Simulation summary

HgCa2Se3 (Cc)
functional: G0W0 with spin-orbit coupling
computed band gap Eg: 2.91 eV

LiPrAsH (P4/nmm)
functional: DFT (r2SCAN)
remark: 4f levels left out
computed band gap Eg: 0.60 eV

orthorhombic Mo9Se11
functional: DFT (r2SCAN)
computed band gap Eg: 0.00 eV

CdAg2SiS4 (I-42m)
functional: r2SCANh
computed band gap Eg: 2.06 eV
measured: CdAg2SiS4 (Pmn21): band gap 2.56 eV (powder, diffuse reflectance)

Ca2Zn3SeS4 (I-4m2)
functional: hybrid DFT (HSE06)
computed band gap Eg: 3.06 eV

Al2Pt5Sc (I4/mmm)
functional: DFT (r2SCAN)
computed band gap Eg: 0.00 eV

Ga4CdSb4S (R3m)
functional: hybrid DFT (HSE06)
computed band gap Eg: 0.69 eV

Sn2Tl2S5 (C2/c)
functional: DD-r2SCANH with spin-orbit coupling
computed band gap Eg: 2.36 eV
measured: band gap 1.17 eV

ZnAlPSe (R3m)
functional: hybrid DFT (HSE06)
computed band gap Eg: 2.91 eV

MnSnF6 (R-3)
functional: hybrid DFT (HSE06)
computed band gap Eg: 3.97 eV

La2Sr2O5 (Cmce)
functional: hybrid DFT (HSE06)
computed band gap Eg: 4.95 eV

TiLu2O5 (Cmcm)
functional: hybrid DFT (HSE06)
computed band gap Eg: 4.80 eV

Al4Bi3As (P-43m)
functional: hybrid DFT (HSE06)
computed band gap Eg: 0.63 eV

Fe3Li2F8 (P-1)
functional: hybrid DFT (HSE06)
computed band gap Eg: 3.82 eV

Rh3CuZn4 (I4/mmm)
functional: DFT (r2SCAN)
computed band gap Eg: 0.00 eV

CrB-type NiHf
functional: DFT (r2SCAN)
computed band gap Eg: 0.00 eV

ZnMg8N6 (P63/mcm)
functional: hybrid DFT (HSE06)
computed band gap Eg: 2.20 eV

Cd2Co3O8 (C2/m)
functional: DFT (r2SCAN)
computed band gap Eg: 0.52 eV

V2CeCaO8 (I-4m2)
functional: hybrid DFT (HSE06)
computed band gap Eg: 3.30 eV

In2CdGeN4 (I-42m)
functional: hybrid DFT (HSE06)
computed band gap Eg: 1.18 eV

LiBC (P63/mmc)
functional: GW (G₀W₀@r2SCAN)
computed band gap Eg: 1.70 eV

BiN9 (P-1)
functional: hybrid DFT (HSE06)
computed band gap Eg: 3.19 eV

zircon-type HfSiO4
functional: an optimally tuned hybrid with spin-orbit coupling
computed band gap Eg: 8.51 eV
measured: HfSiO4 (amorphous): band gap 6.0 eV

chalcopyrite InAgS2 (I-42d)
functional: TASK
computed band gap Eg: 1.65 eV
measured: band gap 1.9 eV (chalcopyrite, 298 K, low-temperature form)